rock-salt MgO, (001) surface, 12.6 Å thin film by vdW-DF-cx => electron affinity 1.18 eV [expt.: MgO (Fm-3m): electron affinity 0.85 eV]
InGa2AsSb2 in P3m1, trigonal, (11-20) surface, 6.6 Å thin film by DFT (PBE) => electron affinity 4.43 eV
InSbSe3 in R3m, sheet, 1 layer by vdW-DF-cx (remark: doubtful) => electron affinity 4.68 eV
B1 RbCl, (001) surface, 16.3 Å thin film by vdW-DF-cx => electron affinity 0.57 eV [expt.: RbCl (Fm-3m): electron affinity 0.5 eV (film, photoelectric yield with synchrotron radiation)]
MgSiO3, (100) slab, ~10 Å thick, indexed on the ordered crystal's axes, outermost Si replaced by Ti by DFT (PBEsol) => electron affinity 3.85 eV
cubic Ag2O in Pn-3m, (111) surface, 10.9 Å film by revPBE => electron affinity 4.58 eV
BaSrO2 in P4/mmm, tetragonal, (110) surface, 10.7 Å thin film by PBE0@PBE => electron affinity 0.68 eV
chalcopyrite CuGaSe2 in I-42d, tetragonal, (110) surface, 5.9 Å thin film by DFT (PBEsol) => electron affinity 4.74 eV [expt.: CuGaSe2 (I-42d): electron affinity 4 eV]
Ge2Sb2Te5 in Cm, monoclinic, (010) surface, 6.0 Å thin film by WC => electron affinity 3.76 eV
rock-salt GaN in Fm-3m, (001) surface, 8.4 Å film by DFT (PBEsol) => electron affinity 4.41 eV [expt.: GaN (wurtzite, P63mc): electron affinity 4.1 eV (298 K)]
Cd3F2Br4 in I4/mmm, tetragonal, (100) surface, 4.1 Å thin film by PBE+D4 => electron affinity 4.93 eV
TiO2, (110) film, about 13 Å thick, with Se for the outermost O by DFT (PBE) => electron affinity 5.44 eV
SiP, point defect Si_P[0] (site 1 of 3) in a sheet, 36 atoms per supercell by SCAN (remark: doubtful) => electron affinity 4.93 eV
PbSiO4 in Pmn21, orthorhombic, (100) surface, 6.0 Å thin film by HSE06@PBE => electron affinity 7.07 eV
YSc4N5 in C2/m, monoclinic, (100) surface, 9.3 Å thin film by DFT (PBEsol) => electron affinity 3.21 eV
BN in Fmm2, orthorhombic, ultrathin sheet, 1 ML by DFT-LDA => electron affinity 1.55 eV [expt.: BN (cubic, F-43m): electron affinity -0.3 eV]
LiGaSe2, (11-20) slab, ~8 Å thick, indexed on the ordered crystal's axes, outermost Se replaced by Te by hybrid DFT (HSE06) => electron affinity 4.14 eV
PbS, ultrathin sheet by r2SCAN+rVV10 => electron affinity 2.53 eV
GaAlNAs in P3m1, (11-20) surface, 3.5 Å film by DFT (PBEsol) => electron affinity 3.21 eV
SiSn in P63mc, hexagonal, (11-20) surface, 6.3 Å slab, dangling bonds saturated with H by MS2 => electron affinity 2.96 eV
LiAgSe in P21, (100) surface, 4.1 Å film by DFT (PBEsol) => electron affinity 2.69 eV
orthorhombic CaCl2 in Pnnm, orthorhombic, (010) surface, 16.2 Å thin film by DFT (r2SCAN) => electron affinity 2.28 eV
Ti4N4Cl3Br in Fmm2, orthorhombic, ultrathin sheet, 1 ML by r2SCAN+D3(BJ) (remark: doubtful) => electron affinity 5.89 eV
alpha-quartz GeO2, (0001) surface, 11.5 Å thin film by PW91 => electron affinity 5.09 eV
BeZnSTe in Cm, monoclinic, (010) surface, 9.7 Å thin film by DFT (PBEsol) => electron affinity 3.70 eV
PtS2 in P-3m1, trigonal, ultrathin sheet, 2-layer-thick film by hybrid DFT (HSE06) => electron affinity 4.59 eV
LiAsSe2 in C2/m, monoclinic, (110) surface, 16.3 Å thin film by DFT (r2SCAN) => electron affinity 4.83 eV
CdPbSn2Cl8, ultrathin sheet by HSE06@PBE => electron affinity 3.84 eV
SnSiO4 in Cmmm, orthorhombic, (010) surface, 13.0 Å thin film by PBE+D3(BJ) => electron affinity 5.87 eV
SiGe in R-3m, rhombohedral, (11-20) surface, 7.9 Å slab, dangling bonds saturated with H by DFT (PBEsol) => electron affinity 3.44 eV
α-GeTe, (11-20) surface, 6.2 Å thin film by DFT (PBEsol) => electron affinity 4.38 eV [expt.: GeTe (R3m): electron affinity 4.2 eV (2e+20 carriers per cm³, from Al-Al2O3-GeTe junction, tunnelling)]
karrooite (MgTi2O5), (001) surface, 5.0 Å thin film by PW91 => electron affinity 3.28 eV